When PtCoNiSi6 in Imm2 is calculated with MACE-MPA-0 (machine-learned potential), the K<sub>0</sub> is 154 GPa.

When AgAlCoPt in P4mm is calculated with PBE, the K<sub>0</sub> is 131 GPa.

When CsGeFI2 in P4/mmm is calculated with r²SCAN, the K<sub>0</sub> is 28 GPa.

When rock-salt chromium mononitride is calculated with PBEsol (remark: not the ground state), the K<sub>0</sub> is 223 GPa. When CrN (Fm-3m) is measured, the bulk modulus is 257 GPa (powder, 300 K, synchrotron X-ray diffraction in a large-volume press).

When ClNNaTi in R3m is calculated with PET-OMat-S (machine-learned potential), the K<sub>0</sub> is 68 GPa.

When BaCaO6Ti2 in Fm-3m, No. 225 is calculated with MACE-MPA-0+D3(BJ) (machine-learned potential), the K<sub>0</sub> is 186 GPa.

We ran MACE-MPA-0 (machine-learned potential) on WNbHfC3 in No. 156 and found that its K<sub>0</sub> is 334 GPa.

When In3AlO6 in R3 is calculated with SevenNet-l3i5 (machine-learned potential), the K<sub>0</sub> is 164 GPa.